crystal & space group & case & functional & remark & result & experiment \\
\hline
RbGaGeBr6 & P312, No. 149 & - & r²SCAN & - & V/N 36 Å3/atom & - \\
Pb3SiGe8 & P1, No. 1 & - & GGA-PBEsol & - & V/N 27 Å3/atom & - \\
Cu3VS3Se & R3m & -0.75% uniaxial strain along [11-20] & r²SCAN & - & cell length c 9.245 angstrom; density ρ 4.345 g/cm^3; ⟨dNN⟩ 2.248 angstrom; shortest center-to-vertex distance in the Cu coordination polyhedron 2.273 angstrom; distance from copper to the furthest atom in its first coordination sphere 2.735 angstrom; average transverse strain 0.205 % & - \\
LaFBr2 & P63/mmc & on the lattice of LaFI2 & PBEsol+D3 & - & calculated VBM–CBM gap 3.8 eV & - \\
Sn4SiGe5 & Imm2, No. 44 & - & DFT-LDA & doubtful: it includes the strain energy of another functional's geometry & formation energy 0.1 eV atom⁻¹ & - \\
Cs2SrCdCl6 & Fm-3m, No. 225 & (110) biaxial strain, ε = +1.6% & r²SCAN+D4 & without LO-TO splitting & highest optical phonon frequency at Γ 281 cm^-1 & - \\
TaPt2S3Te2Se & Cm & - & r²SCAN+D3(BJ)+SOC & doubtful: it includes the strain energy of another functional's geometry & alloy formation enthalpy from the Cm parent compounds TaPt2S3Se3 and TaPt2S3Te3 -13.39 meV per atom & - \\
orthorhombic tridymite (silicon dioxide) & C222_1, No. 20 & - & non-SCC DFTB (tight binding) & - & V/N 14 Å3/atom & volume 15.08 Å³/atom (diffraction) \\
CsAlS2 & C2/c, No. 15 & - & PBEsol+D3 & - & calculated VBM–CBM gap 3.3 eV & - \\
TiAl3-type NbGa3 & - & ε_[001] = +0.8%, uniaxial & GGA-PBEsol & - & V/N 16 Å3/atom & unstrained NbGa3 (I4/mmm): volume 15.65 Å³/atom (293 K, diffraction) \\
Rb2ZrClI4Br & I4mm, No. 107 & - & r²SCAN+rVV10+SOC & doubtful: the cell and its end members may not have kept one structure & alloy formation enthalpy from the I4mm parent compounds Rb2ZrClBr5 and Rb2ZrClI5 -4.201 meV per atom & - \\
ScGa2AlN4 & P2/m, No. 10 & - & GGA-PBEsol & without LO-TO splitting & highest optical phonon frequency at Γ 700 cm^-1 & - \\
Ba3PtO4 & I4/mmm, No. 139 & - & SOGGA11 & - & calculated direct band gap 1.882 eV & - \\
Y3PdZn3Si2 & P-62m, No. 189 & - & PET-OMat-S (machine-learned potential) & - & K0 84 GPa & - \\
RbSr2TaO5 & Immm, No. 71 & - & BLYP & - & average high-frequency dielectric constant 3.862; mean long-wavelength refractive index 1.965 & - \\
Mo3Al5 & Cmmm, No. 65 & - & PET-OMAD-S (machine-learned potential) & - & K0 161 GPa & - \\
InGa5BAs7 & R3m, No. 160 & ε_[0001] = +3%, uniaxial & GFN1-xTB (tight binding) & - & ΔE vs. the undeformed cell 6.737 meV per atom; uniaxial stress (tension positive) 3.211 GPa & - \\
Ba2CuNiO4 & C2/m & - & r²SCAN & without LO-TO splitting & highest optical phonon frequency at Γ 574 cm^-1 & - \\
In2Ga2As3Sb & P3m1 & +0.8% uniaxial strain along [1-100] & r²SCAN & - & lowest optical phonon frequency at Γ (imaginary shown as negative) 30.75 cm^-1 & - \\
Na3Ag3Sb2 & R-3m, No. 166 & - & r²SCAN+SOC & - & calculated VBM–CBM gap 0.4 eV & - \\
BiSF & P6_3mc, No. 186 & - & DFT-LDA & - & calculated VBM–CBM gap 1.5 eV & - \\
Cs4Na2Li2Te3Se & Fmm2, No. 42 & - & GGA-PBEsol & - & hole eff. mass (directional harmonic avg.) 0.817 m_0; GH 8.52 GPa; Hill-averaged Young's modulus 21.94 GPa; maximum zone-centre vibrational frequency of the computational cell 260.0 cm^-1; alloy formation enthalpy from the P-4m2 parent compounds Cs2NaLiTe2 and Cs2NaLiSe2 7.177 meV per atom; ν_VRH 0.288 & - \\
LiLa2AuO2Se2 & P-4m2 & +2.4% biaxial strain in the (001) plane, other dimensions held & r²SCAN & - & ΔE vs. the undeformed cell 12.54 meV per atom; mean in-plane normal stress in the tension-positive convention 4.087 GPa & - \\
RbK3Na4S4 & I4mm, No. 107 & - & MS0 & doubtful & hole eff. mass (directional harmonic avg.) 1.677 m_0 & - \\